* TiZrBa2O6 in P4/mmm: GGA-PBEsol formation energy -3.28 eV/atom
* WTaTe4 in P-6m2: GGA-PBEsol (remark: doubtful: it includes the strain energy of another functional's geometry) formation energy -0.16 eV/atom
* B2 HgLi: DFT-LDA volume 16.5 Å³/atom; vs experimental value: volume = 17.76 Å³/atom (diffraction)
* CuPt-ordered AlInP2, (11-20) facet, 8.0 Å thick film: HSEsol theoretical band gap 2.05 eV; vs experimental value: In0.5Al0.5P (zincblende random alloy, F-43m): smallest direct gap = 2.6 eV (film, low-temperature optical absorption)